First-principles data

Crystal  Symmetry  System  Method  Remark  Result  observed
Ta2O5  Pmmn  -2.25% uniaxial strain along [010]  r2SCAN  -  hole mass (harmonic mean over directions) 2.231 m_e; energy relative to the unstrained cell 5.646 meV/atom; uniaxial stress, positive in tension -5.788 GPa  -
PbHgSSe  Pmm2, orthorhombic  -  PET-OMat-S (machine-learned potential)  -  formation energy -0.3 eV per atom  -
In3GaAl2Sb6  P3m1, trigonal  -1% (11-20) biaxial strain  PET-OMat-S (machine-learned potential)  -  energy relative to the unstrained cell 1.728 meV/atom; mean in-plane stress, positive in tension -0.834 GPa  -
ordered Si0.625Ge0.375  P-43m, cubic  ε_biax = +2.4% in the (111) plane, all other strains zero  PBE0@PBE  -  computed smallest direct gap 1.587 eV  -
wurtzite BN  -  -1% (10-10) biaxial strain  PBEsol  -  volume 6 Å³ per atom  unstrained BN (F-43m): volume = 5.91 Å³/atom (diffraction)
InAl5  C2/m, monoclinic  uniaxial strain ∥ [001]: +4.5%  PBE  -  computed band gap 0.0 eV  -
VSeTe  -  two-dimensional structure, uniaxial Δa/a0 = +1%, with a the shortest lattice vector  r²SCAN+rVV10  -  largest spin moment on one atom 1.248 μB; energy relative to the unstrained cell 0.715 meV/atom; uniaxial stress, positive in tension 0.663 N/m  -
ordered Si0.5Ge0.5O2  P21, monoclinic  ε_biax = +3% in the (001) plane, all other strains zero  HSE06  -  computed smallest direct gap 6.122 eV  -
W2MoSi6  Immm  -  PBE  -  density of states within about 0.2 eV of the Fermi level 0.091 states/eV per atom  -
Ni3GeSi2  Pmm2, orthorhombic  +1% (001) biaxial strain  PBE  -  lattice constant a 3.205 Å; lattice constant b 3.291 Å; lattice constant c 14.20 Å; density 6.761 g/cm³; mean distance to the nearest neighbour 2.336 Å; shortest distance from Ni to its first shell of neighbours 2.300 Å  -
orthorhombic WSnO4  -  -  r²SCAN+rVV10  -  mean electron effective mass 2.87 electron masses  -
ordered PbSe0.25Te0.75  R-3m, rhombohedral  -  LDA  -  volume 31 Å³ per atom  -
WS2  P63/mmc, hexagonal  fixed WSe2 cell  HSE06@PBE  -  computed band gap 1.1 eV  unstrained WS2 (P63/mmc): band gap = 1.3 eV (approximate)
HfTe2  P-3m1, trigonal  -  WC  -  density of states within about 0.2 eV of the Fermi level 0.302 states/eV per atom; mean Fermi velocity 5.230 10⁵ m/s  -
Cs2PbCdBr6  Pmm2, orthorhombic  uniaxial strain ∥ [010]: -1.2%  LDA  -  volume 35 Å³ per atom  -
Pb2CuTeO6  I4/m, tetragonal  +1% (001) biaxial strain  PBE+U  -  computed band gap 1.1 eV  -
PdO2  I41/amd, tetragonal  uniaxial strain ∥ [001]: -1%  PBE  -  volume 13 Å³ per atom  -
Ge3Sn3N8  Imm2  -  PET-MAD-S 1.6 (machine-learned potential)  -  bulk modulus 201 GPa  -
Li6AsO5Cl  F-43m  +0.75% biaxial strain in the (001) plane  rSCAN  -  volume 12 Å³ per atom  -
HfWO5  I4mm  on the lattice of TiWO5  PBEsol  doubtful  hole mass (harmonic mean over directions) 1.528 m_e  -
Fe2CoNi  Pmmm, orthorhombic  +2% (001) biaxial strain  LDA  doubtful  energy relative to the unstrained cell 12.45 meV/atom  -
KZnF3 fluoroperovskite  -  -  GW (G₀W₀@PBE)  -  computed smallest direct gap 8.436 eV  -
rutile TiO2  -  +1.5% (001) biaxial strain  LDA  -  lowest optical phonon at the zone centre (negative if imaginary) 103.4 cm⁻¹  -
CaF2-type CoSi2  -  -0.75% (110) biaxial strain  vdW-DF2  -  volume 14 Å³ per atom  unstrained CoSi2 (Fm-3m): volume = 12.87 Å³/atom (diffraction)
MgSnO2  P4mm, tetragonal  -  LDA  -  volume 17 Å³ per atom  -
Fe2PtPd3Ni2  Amm2, orthorhombic  uniaxial strain ∥ [010]: +3.6%  PBE  -  density of states within about 0.2 eV of the Fermi level 0.758 states/eV per atom; spin polarisation near the Fermi level -60.97 %; largest spin moment on one atom 3.249 μB  -
PdNi9Al2  P4/mmm  -  PBE  -  formation energy -0.3 eV per atom  -
rock-salt SnSb  Fm-3m, cubic  -  PBEsol  -  volume 29 Å³ per atom  volume = 28.79 Å³/atom (diffraction)
In2S3  R-3m  +2% uniaxial strain along [1-100]  PBE+D3(BJ)  -  volume 22 Å³ per atom  unstrained In2S3 (R-3c): volume = 21.83 Å³/atom (diffraction)
ZrTiO4  P21  -  LAK  -  computed smallest direct gap 3.197 eV  ZrTiO4 (alloy, Pbcn): band gap = 3.65 eV (diffuse reflectance at room temperature)
HoOs2Sn2  I4/mmm, tetragonal  -  PBE+U  -  density of states within about 0.2 eV of the Fermi level 0.771 states/eV per atom; spin polarisation near the Fermi level -2.36 %; largest spin moment on one atom 3.991 μB  -
HfZr2NbN4  Cmmm, orthorhombic  +2.25% (001) biaxial strain  PET-OMAD-S (machine-learned potential)  -  volume 12 Å³ per atom  -